First-principles data

Compound, Space group, Case, experiment, Theory, Remark, Result
monoclinic NiCu2Al, Cm, "neutral Cu vacancy (VCu) (next to 3 Al and 9 Cu), relative to the pure elements, supercell of 36 atoms", -, r2SCAN, -, ΔEf 1.22 eV
(010)-oriented orthorhombic BeZnTe2 surface, Pna2_1, 8.2 Å thick film, -, HSE12, -, calculated minimum direct band gap 3.571 eV
(110)-oriented tetragonal CaMgLa2 surface, P4/mmm, 11.3 Å thick film, -, r²SCAN+D3(BJ)-ATM, -, density of states within about 0.2 eV of the Fermi energy 1.126 states/eV per atom
trigonal SrAg2SeTe, P3m1, -, -, HSE06, -, calculated minimum direct band gap 1.213 eV
Na3Ba3As2Bi, P-62m, "(10-10) surface, 21.2 Å film", -, PBEsol, -, VBM depth below vacuum 2.26 eV
tetragonal Ni2TlSe2, I4/mmm, -, volume = 20.28 Å³/atom (diffraction), PET-OMAD-S (machine-learned potential), -, V/N 19.0 Å^3/atom
cubic IrRhAl2, Fm-3m, -, -, r²SCAN+SOC, -, density of states within about 0.2 eV of the Fermi energy 0.310 states/eV per atom; mean Fermi velocity ⟨vF⟩ 4.345 10⁵ m/s
La2Ag3CuAl4, C222, -, -, r2SCAN, -, a-axis length 6.264 Å; b-axis lattice constant 6.265 Å; cell length c 10.59 Å
hexagonal La2PdSi3, P6/mmm, -, -, r²SCAN+SOC, -, density of states within about 0.4 eV of the Fermi energy 0.400 states/eV per atom
orthorhombic Ga2Al2As3Sb, Cmm2, "neutral As vacancy (VAs) (site 1 of 2), relative to the pure elements, supercell of 32 atoms", -, r2SCAN, -, ΔEf 3.60 eV
VSn3S4Te4, P3m1, -, -, PBEsol+DMFT, -, maximum long-time d-shell magnetic moment in the paramagnetic phase 1.615 μ_B; maximum short-time (τ = 0) d-shell moment 2.375 μ_B
tetragonal Hg4ZnSeTe4, I-4, "neutral Te vacancy (VTe), relative to the pure elements, supercell of 30 atoms", -, HSE06, doubtful: it includes the strain energy of another functional's geometry, ΔEf 1.64 eV
InSbSe, -, "Pb on the Sb site (PbSb) (site 2 of 2) in a sheet, 1-in-12 replacement", -, r2SCAN, doubtful, electron affinity χ 4.79 eV
tetragonal Cr2NiB2, P4/mbm, "neutral B on the Ni site (BNi), relative to the pure elements, supercell of 40 atoms", -, r²SCAN+rVV10, -, ΔEf 1.06 eV
orthorhombic MgHgTe2, Pmn2_1, -, -, DD-RSH-CAM, -, calculated E_gap 1.46 eV
orthorhombic Hf3AlN, Cmcm, "Bi on the Hf site (BiHf) (15-fold site), 1-in-18 replacement", -, HSE06, -, substitutional energy 3.33 eV
tetragonal TaPd2Cu, I4/mmm, -, -, PBEsol, -, V/N 14.3 Å^3/atom
orthorhombic Cu2GeSe3, Imm2, "(010) surface, 5.8 Å film", -, LDA, -, density of states within about 0.2 eV of the Fermi energy 0.233 states/eV per atom
monoclinic CaPt2AuO6, C2/m, "N on the O site (NO) (3-fold site), 1-in-18 replacement", -, PBEsol, -, density of states within about 0.4 eV of the Fermi energy 0.239 states/eV per atom
trigonal Nb6WCN6, P3m1, -, -, HSE06, -, elastic stiffness c33 881.2 GPa; elastic stiffness c44 252.7 GPa; Hill-averaged Poisson ratio 0.218
(11-20)-oriented trigonal Fe2Co3Pd3 surface, P3m1, 5.3 Å thick film, -, r2SCAN, -, workfunction 4.48 eV
tetragonal MgZr2Ir3, P4/mmm, "Pt on the Ir site (PtIr) (next to 6 Ir, 4 Mg and 4 Zr), 1-in-12 replacement", -, TM, -, density of states within about 0.4 eV of the Fermi energy 0.537 states/eV per atom
(010)-oriented monoclinic Ni3AgSn3 surface, Cm, 8.2 Å thick film, -, WC, -, density of states within about 0.2 eV of the Fermi energy 0.656 states/eV per atom
(010)-oriented monoclinic V6Mo2Mn surface, C2/m, 6.4 Å thick film, -, r2SCAN, -, surface energy γ 2.91 J/m2